{"compound": "orthorhombic W3Ti2C5", "space_group": "No. 38", "method": "HSEsol+SOC", "calculated band gap [eV]": 0.0}
{"compound": "tetragonal RuWVTa", "space_group": "No. 99", "system": "-4.5% axial strain in the [110] direction", "method": "rVV10", "calculated band gap [eV]": 0.0}
{"compound": "LaAgAu2", "space_group": "I4/mmm", "method": "HSE06", "calculated band gap [eV]": 0.0}
{"compound": "rhombohedral NbLa2LiO6", "space_group": "No. 146", "method": "HSE06", "calculated band gap [eV]": 5.2}
{"compound": "rhombohedral CrRbS2", "space_group": "No. 160", "method": "PBEsol", "calculated band gap [eV]": 1.0}
{"compound": "orthorhombic sulfur", "space_group": "No. 63", "method": "TPSSh", "calculated band gap [eV]": 2.0, "observed": "S (Fddd): band gap = 2.65 eV (298 K)"}
{"compound": "orthorhombic AlGa3Sb2P2", "space_group": "No. 35", "method": "PBEsol", "calculated band gap [eV]": 0.2}
{"compound": "KAgSe", "space_group": "P4/nmm", "method": "DD-r2SCANH", "calculated band gap [eV]": 1.9}
{"compound": "rhombohedral Sr2BN2Cl", "space_group": "No. 166", "method": "HSE06", "calculated band gap [eV]": 3.4}
{"compound": "tetragonal HgNiYGe2", "space_group": "No. 119", "system": "(001) plane strained biaxially by +2.25%, remaining dimensions unchanged", "method": "HSE06", "calculated band gap [eV]": 0.0}
{"compound": "monoclinic In6P3SbAs2", "space_group": "No. 12", "method": "PBEsol", "calculated band gap [eV]": 0.0}
{"compound": "ZnSc4P4S", "space_group": "R3m", "method": "PBEsol", "calculated band gap [eV]": 1.2}
{"compound": "hexagonal WZrS4", "space_group": "No. 187", "method": "rVV10", "calculated band gap [eV]": 0.0}
{"compound": "CaY2O4", "space_group": "Cmcm", "method": "HSE06", "calculated band gap [eV]": 4.7}
{"compound": "Ge2Sb2S2Te3", "space_group": "R3m", "method": "HISS+SOC", "calculated band gap [eV]": 0.5}
{"compound": "tetragonal Al2In3P5", "space_group": "No. 119", "method": "HSE06", "calculated band gap [eV]": 2.1, "observed": "Al2In3P5 (alloy, P63mc): band gap = 2.23 eV (nanostructure, 300 K, photoluminescence)"}
{"compound": "rock-salt quicklime", "space_group": "No. 225", "system": "+1.6% strain along the [110] axis, no transverse cell relaxation", "method": "r2SCAN+D3(BJ)", "calculated band gap [eV]": 4.2, "observed": "unstrained CaO (Fm-3m): band gap = 6.9 eV (direct, optical)"}
{"compound": "cubic BiSr3Br3", "space_group": "No. 221", "method": "GLLB-SC", "calculated band gap [eV]": 3.3}
{"compound": "monoclinic CuTe2S", "space_group": "No. 8", "method": "HSE06", "calculated band gap [eV]": 0.0}
{"compound": "rhombohedral RuSc2PbO6", "space_group": "No. 146", "system": "-1% isotropic strain within the (0001) plane", "method": "HSE06", "remark": "doubtful", "calculated band gap [eV]": 1.4}
{"compound": "trigonal FeV2", "space_group": "No. 164", "method": "r2SCAN-L", "calculated band gap [eV]": 0.0}
{"compound": "HfGe2", "space_group": "Cmcm", "system": "+2% uniaxial strain along [001], other dimensions held", "method": "r2SCAN", "calculated band gap [eV]": 0.0, "observed": "unstrained HfGe2 (Cmcm): band gap = 0 eV (a metal, no gap)"}
{"compound": "tetragonal WIn3Te2", "space_group": "No. 139", "method": "r2SCAN", "calculated band gap [eV]": 0.0}
{"compound": "monoclinic SnCa2Ba3S6", "space_group": "No. 5", "method": "PBEsol", "calculated band gap [eV]": 1.6}